Benchmark for D019 MoIr3

Lattice constant a
- calculated, PBEsol: 5.481 Å
- calculated, r2SCAN: 5.503 Å
- calculated, PBE: 5.537 Å
- measured: 5.487 Å (polycrystal, X-ray powder diffraction)

Lattice constant c
- calculated, PBE: 4.413 Å
- calculated, PBEsol: 4.37 Å
- calculated, r2SCAN: 4.387 Å
- measured: 4.385 Å (polycrystal, X-ray powder diffraction)

Volume
- calculated, optB86b-vdW: 14.51 Å³/atom
- calculated, PBEsol: 14.21 Å³/atom
- calculated, r²SCAN+SOC: 14.38 Å³/atom
- calculated, HISS: 13.97 Å³/atom
- calculated, revTPSS: 14.27 Å³/atom
- calculated, r2SCAN: 14.38 Å³/atom
- calculated, LDA: 13.99 Å³/atom
- calculated, HSE06: 14.14 Å³/atom
- calculated, PBE: 14.64 Å³/atom
- calculated, SevenNet-0 (machine-learned potential): 14.76 Å³/atom
- calculated, MACE-MPA-0 (machine-learned potential): 14.5 Å³/atom
- calculated, AM05: 14.11 Å³/atom
- calculated, r²SCAN-L: 14.67 Å³/atom
- calculated, SOGGA11: 14.48 Å³/atom
- measured: 14.29 Å³/atom (diffraction)